| crystal | space group | system | functional | remark | result | lab value |
|---|---|---|---|---|---|---|
| Sc2SiGe | Amm2 | +3.38% shear strain between [010] and [001] | LDA | - | density of states within about 0.2 eV of the Fermi energy 0.537 states/eV per atom; mean magnitude of the group velocity on the Fermi surface 4.172 10⁵ m/s | - |
| EuSb2O4I | P4/mmm | - | r2SCAN | - | heat of formation -1.93 eV per atom | - |
| K₂TeBr₄I₂ | C2/m | - | PET-OMAD-S+D3(BJ) (machine-learned potential) | - | min. optical phonon freq. at Γ (imag. as negative) 34.87 cm⁻¹ | - |
| Cu₂InBSe₄ | I-4 | - | r2SCAN | - | bulk modulus 75 GPa | - |
| Rb₂LaScS₄ | P-3m1 | fixed Rb₂YScS₄ cell | r2SCAN | - | mean distance to the closest neighbouring atom 2.866 Å; average distance from the La site to its 6 nearest neighbors 2.835 Å | - |
| Na₂BeS₂ | Ibam | - | PBEsol | - | ε∞ (isotropic average) 4.073; static refractive index n(0) averaged over directions 2.018 | - |
| Cd2YPO6 | R-3 | - | GW (G0W0 from r2SCAN) | - | calculated energy band gap 3.67 eV | - |
| ordered NiGa₀.₅Al₀.₅ | Fm-3m | - | r2SCAN | - | density 7.541 g/cm3; mean distance to the closest neighbouring atom 2.483 Å; length of lattice vector a 5.735 Å; average distance from the Ni site to its 8 nearest neighbors 2.483 Å | - |
| RuNiCuAl₃ | Amm2 | - | r2SCAN+rVV10 | - | density of states within about 0.2 eV of the Fermi energy 0.495 states/eV per atom | - |
| BiTeF | P63mc | +2% biaxial strain in the (0001) plane | PET-MAD-S 1.6 (machine-learned potential) | - | min. optical phonon freq. at Γ (imag. as negative) 10.92 cm⁻¹ | - |
| Au2Ag8InSb | C2/m | - | HSE12 | - | cell volume per atom 18.5 Å³/atom | - |
| SnPbSi₂ | R3m | - | SCAN+rVV10 | doubtful: it includes the strain energy of another functional's geometry | heat of formation 0.29 eV per atom | - |
| CaTaNO₂ | P4mm | - | HSE06 | doubtful: two programs disagree under PBEsol | calculated energy band gap 3.38 eV | CaTaNO2 (alloy, Pnma): band gap 2.6 eV |
| In2Ga3P3As2 | R3m | - | HLE16 | - | calculated min. direct gap 0.551 eV | - |
| KLi₂SbS₄ | I-42m | - | LDA | - | ε∞ (isotropic average) 4.571; static refractive index n(0) averaged over directions 2.138; linear birefringence (e-ray index minus o-ray index) -0.005 | - |
| Al₃PAs₂ | I-4m2 | - | HSE06 | - | calculated min. direct gap 2.572 eV | - |
| Ca₄Cu₃AuGa₂ | Cm | - | MS0 | - | calculated energy band gap 0.00 eV | - |
| Sn₃S₂Te | P-3m1 | fixed Pb₃S₂Te cell | HSE06 | - | calculated energy band gap 0.19 eV | - |
| Pb₂AsI | R3m | - | HSE06 | doubtful: it includes the strain energy of another functional's geometry | heat of formation -0.35 eV per atom | - |
| Ca₂LaNbO₆ | R3 | pressurized to 8 GPa | PBEsol | - | calculated energy band gap 3.79 eV | - |
| ordered Mg₀.₈Hg₀.₂S₀.₂Te₀.₈ | R3m | - | rVV10 | doubtful: it includes the strain energy of another functional's geometry | heat of formation -0.79 eV per atom | - |
| InGa2P3 | Cmc21 | - | DSH | - | calculated min. direct gap 2.247 eV | - |
| YRhGe₃ | I4mm | - | PBEsol | - | min. optical phonon freq. at Γ (imag. as negative) 93.63 cm⁻¹ | - |
| ScPd4CuGa2 | P4/mmm | - | r2SCAN+D3(BJ)-ATM | - | cell volume per atom 14.7 Å³/atom | - |